First-principles data

DFT (r2SCAN) gives substitutional cobalt on the copper site (Co$_{\mathrm{Cu}}$) in CuZrP$_2$ (space group P4/nmm) (1 in 8) a density of states within about 0.4 eV of the Fermi level of 0.275 states/eV per atom.

hybrid DFT (HSE06) gives CsPbBr$_3$ (space group Cmcm) a volume of 39.9 Å³/atom. Experiment gives CsPbBr3 (Pnma) a volume of 39.83 Å³/atom (diffraction).

DFT (PBEsol) predicts that Li$_2$PdZnO$_4$ (space group P2/m) has a formation energy of -1.36 eV/atom.

DFT (r2SCAN) predicts that a slab cut parallel to the (110) plane of AuCu$_2$Zn (about 9 Å thick ({101} on the underlying tetragonal axes), with Ag for the outermost Au) has a work function of 4.68 eV.

DFT (r2SCAN) predicts that neutral palladium on the tantalum site (Pd$_{\mathrm{Ta}}$) in Ta$_2$Pd$_9$Te (space group P4/mmm) (24-atom cell) has a mean outward shift of the defect site's first shell of neighbours of 0.026 Å and a largest shift of a host atom of 0.334 Å.

DFT (PBEsol) predicts that Sr$_5$Ca$_2$ (space group C2/c) has a formation energy of 0.02 eV/atom.

DFT (PBEsol) gives substitutional beryllium on the cobalt site (Be$_{\mathrm{Co}}$) in C15 TiCo$_2$ (space group Fd$\bar{3}$m) (6.25% Be) a density of states within about 0.4 eV of the Fermi level of 1.343 states/eV per atom.

r²SCAN+rVV10 gives a neutral carbon interstitial defect (C$_{\mathrm{i}}$) in Ni$_4$Ag$_3$In$_3$ (space group P$\bar{3}$m1) (30-atom cell) a density of states within about 0.4 eV of the Fermi level of 0.511 states/eV per atom.

DFT (PBEsol) gives the ordered Mg$_{0.5}$Hg$_{0.5}$Se(110) surface (space group I$\bar{4}$2d) (4.2 Å film) a surface energy of 0.29 J/m2.

rev-vdW-DF2 gives a (110) film of Mg2AuAg (about 9 Å thick, with Cu for the outermost Ag) a work function of 4.15 eV.

HSE06+D3(BJ) gives MoWTe4 (space group Pmn21) a formation energy of -0.23 eV/atom.

hybrid DFT (HSE06) predicts that the PtNiCu$_6$(010) surface (space group C2/m) (5.5 Å film) has a computed band gap of 0.00 eV.

r²SCAN+SOC gives neutral ruthenium on the lanthanum site (Ru$_{\mathrm{La}}$) in La$_2$RuPd (space group Fm$\bar{3}$m) (32-atom cell, from the pure elements) (remark: doubtful) a formation energy of 2.46 eV.

hybrid DFT (HSE06) gives the Au$_5$In$_2$(001) surface (space group C2/c) (11.3 Å film) a computed band gap of 0.00 eV.

WC predicts that a neutral hydrogen interstitial defect (H$_{\mathrm{i}}$) in Au$_2$Bi$_3$ (space group P6$_3$/mmc) (30-atom cell) has a density of states within about 0.4 eV of the Fermi level of 0.368 states/eV per atom.

WC predicts that a (110) film of MgLaNiAl (about 8 Å thick (on the ordered crystal's own axes), with In for the outermost Al) has a density of states within about 0.2 eV of the Fermi level of 0.757 states/eV per atom.

r²SCAN+rVV10 gives substitutional rhodium on the silicon site (Rh$_{\mathrm{Si}}$) in Ba$_3$SiO$_5$ (space group I4/mcm) (1 in 4) a substitution energy of 9.43 eV.

r²SCAN+SOC predicts that a neutral Pt vacancy (site 4 of 7) in Pt7PdGe2Si6 (space group Pm) (32-atom cell) has a density of states within about 0.4 eV of the Fermi level of 0.259 states/eV per atom.

rVV10 gives a 2D sheet of SnSbTe$_3$ (space group P2$_1$/m) (1 layer) a cleavage energy of 0.46 J/m2.

hybrid DFT (HSE06) predicts that ScAl$_5$N$_6$ (space group P31m) has a formation energy of -1.53 eV/atom.

HSE06+D3(BJ) predicts that substitutional aluminum on the niobium site (Al$_{\mathrm{Nb}}$) in 2H-NbSe$_2$ (space group P6$_3$/mmc) (1 in 8) (remark: doubtful: the cells may differ in a second way, such as a distortion that only some of them made, so their differences needn't come from the stated change) has a density of states within about 0.4 eV of the Fermi level of 0.359 states/eV per atom.

DFT (PBEsol) gives the ordered Hf$_{0.8}$Ti$_{0.2}$N(001) surface (space group I4/m) (6.7 Å film) a computed band gap of 0.00 eV.

HISS predicts that Zr$_5$Se$_4$ (space group I4/m) has a computed band gap of 0.00 eV.

hybrid DFT (HSE06) predicts that substitutional zinc on the aluminum site (Zn$_{\mathrm{Al}}$) (site 1 of 2) in Ga$_3$Al$_4$P$_7$ (space group Imm2) (1 in 8) (remark: doubtful: it includes the strain energy of another functional's geometry) has a substitution energy of 2.02 eV.